- CaAuAgIn [#216]: DFT-PBEsol stiffness matrix element C44 31.29 GPa, VRH Poisson's ratio 0.368, polycrystalline longitudinal elastic wave velocity v_l 3.289 km/s, speed of sound (shear waves, polycrystal) 1.505 km/s, Debye temperature from elastic wave velocities 184.1 K
- PtTe₃ [#123]: DFT-PBEsol frequency of the lowest Γ-point optical mode (negative values denote imaginary frequencies) 46.01 1/cm
- hexagonal gallium mononitride, [11-20] axis strained uniaxially by -1.2%: PET-OMat-S (machine-learned potential) atomic volume 11.7 Å3/atom [measured: unstrained GaN (P63mc): volume = 11.52 Å³/atom (diffraction)]
- ScInS₃ [#161], lattice fixed to that of ScBiS₃: DFT-r2SCAN frequency of the lowest Γ-point optical mode (negative values denote imaginary frequencies) 68.47 1/cm, ⟨ε_∞⟩ 7.823, n_∞ (orientational average) 2.797
- CsRbHCl [#160], ε_biax = +0.8% in the (0001) plane: G0W0+BSE E_b (lowest direct exciton) 1.259 eV, first bright exciton energy E_X 4.501 eV, refractive index at 589 nm including excitonic effects 1.709
- KTlO2 [P-3m1]: DFT-r2SCAN calculated density 7.140 g/cm³, average nearest-neighbor distance 2.436 Å, cell length a 3.404 Å, lattice parameter c 6.385 Å, average distance from the Tl site to its 6 nearest neighbors 2.326 Å
- Ra3Sr3Se2O4 [P-1], on the lattice of Ra3Sr3S2O4: LC-ωPBE theoretical minimum direct band gap 7.871 eV
- TiAs₂O₆H₂ [#147]: HSE06+D3(BJ) stiffness matrix element C13 21.21 GPa, stiffness matrix element C33 40.12 GPa, stiffness matrix element C44 30.78 GPa, VRH Poisson's ratio 0.140